beta′-molybdic anhydride, +4.5% shear strain between [010] and [001] by HSE06 -> calculated energy gap 2.88 eV; vs experiment: unstrained MoO3 (orthorhombic alpha-MoO3, Pnma): band gap 3.2 eV
Ga3AlAs2P2 in Cmm2 by r²SCAN -> calculated energy gap 1.59 eV
ZrPt3Si2 in P6/mmm by AM05 -> calculated energy gap 0.00 eV
Ga2SSe2 in Imm2 by M06 -> calculated energy gap 3.03 eV
CaPtAu2 in P4/mmm by HSE06 -> calculated energy gap 0.00 eV
Ir4Sb4Se3S in R3 by M06 -> calculated energy gap 2.87 eV
Rb5AuI4 in I4/mmm, +1.5% biaxial strain in the (001) plane by HISS -> calculated energy gap 3.56 eV
Y2NiAuC in P4/mmm, on the lattice of Y2NiCuC by PBEsol -> calculated energy gap 0.00 eV
BaAlBSnO6 in R3 by HSE06 -> calculated energy gap 4.97 eV
Au2Cu3 in R-3m by LDA -> calculated energy gap 0.00 eV
ordered ZnS0.25Te0.75 in Cm by sX-LDA -> calculated energy gap 1.50 eV
Pb3GeS4 in Amm2, on the lattice of Pb3SnS4 by HSE06 -> calculated energy gap 1.67 eV
NaAu3SnTe4 in P-43m by PBEsol -> calculated energy gap 0.00 eV
Na2ScInI6 in R3 by r²SCAN -> calculated energy gap 1.98 eV
InAu2Sb in Pm, +1.5% uniaxial strain along [010] by HSE06 (remark: doubtful: it relaxed to a cell whose proportions differ from the given one's by over 8%) -> calculated energy gap 0.00 eV
Ba2CaO3 in C2/c, +1.2% shear strain between [001] and [010] by HSE06 -> calculated energy gap 4.52 eV
Ta2Nb7 in C2/m, -1% biaxial strain in the (100) plane by PBEsol -> calculated energy gap 0.00 eV
InGaAl2N4 in I-42m by HSE03 -> calculated energy gap 2.91 eV
Ti2N2O in I4/mmm by LDA -> calculated energy gap 0.56 eV
MnIn in Pm-3m by HSE06 (remark: not the ground state) -> calculated energy gap 0.00 eV
TiZr3S5Se3 in P3m1 by r2SCAN+rVV10 -> calculated energy gap 0.25 eV
zinc aluminate spinel, -0.5% biaxial strain in the (001) plane by HSE06 -> calculated energy gap 6.02 eV
geikielite (magnesium titanium trioxide) by DSH -> calculated energy gap 6.53 eV; vs experiment: band gap 3.7 eV (geikielite)
InAlAsSb in Pmm2, -3.6% biaxial strain in the (100) plane by HSE06 -> calculated energy gap 0.97 eV